Simulation summary

- In2Ga3AsSb4 (space group Imm2, no. 44): r²SCAN lowest optical phonon frequency at Γ (imaginary shown as negative) 38.87 cm^-1, κ_l,avg (300 K) 12.28 W/m-K, mean κ_lat of the monoisotopic crystal at room temperature 12.40 W/m-K
- Y2Ge (space group R-3m): PET-OMat-S (machine-learned potential) (remark: doubtful: it relaxed to a cell whose proportions differ from the given one's by over 8%) volume per atom 29.7 Å3/atom
- NbV2Al3 (space group C2/m, no. 12): SCAN+rVV10 formation energy per atom -0.30 eV per atom
- NbRuPdCu (space group Pmmm, no. 47): LDA density of electronic states g(E) within roughly 0.2 eV on either side of the Fermi level 0.263 states/eV per atom, average Fermi velocity 4.611 10⁵ m/s
- chalcopyrite silver aluminum selenide: GW (G₀W₀@HSE06) theoretical bandgap energy 2.71 eV [experimental value: band gap = 2.55 eV]
- ordered Mg0.75Hg0.25O (space group Pmmm, no. 47): r²SCAN volume per atom 10.8 Å3/atom
- Gd2Ni2GeSi (space group P-6m2, no. 187): PBEsol bulk modulus B 85 GPa
- In3AsSb2 (space group P63mc, no. 186): r²SCAN theoretical density 5.565 g/cc, average nearest-neighbor distance ⟨d_NN⟩ 2.742 Å, lattice parameter along the a axis 4.521 Å, unit-cell edge length c 22.35 Å, ⟨d⟩ from the In site to its 4 NNs 2.778 Å
- AgCdInSe3 (space group Cm): GW (G₀W₀@r2SCAN) theoretical bandgap energy 0.57 eV
- Pb4Cd2S3Se3 (space group C2/m, no. 12): HSE06 theoretical direct band gap 1.348 eV
- ordered CdSe0.5Te0.5 (space group I-42d, no. 122), at 0.5 GPa: PBEsol lowest optical phonon frequency at Γ (imaginary shown as negative) 35.56 cm^-1
- Al2In3P4Sb (space group R3m, no. 160): LDA theoretical bandgap energy 0.00 eV
- AlBN2 (space group Pmc21, no. 26): r²SCAN theoretical bandgap energy 4.75 eV
- TiCu3 (space group Pm-3m, no. 221): HSE06 density of electronic states g(E) within roughly 0.4 eV on either side of the Fermi level 0.686 states/eV per atom, spin polarization near the Fermi level 38.91 %, maximum local spin moment 1.382 μ_B
- Sr2AgAuPSb (space group Cm): HSE06 mixing energy relative to Sr2Ag2PSb and Sr2Au2PSb in the P-6m2 structure 3.649 meV per atom
- Ca2AlF8 (space group C2/m, no. 12): PBEsol formation energy per atom -3.39 eV per atom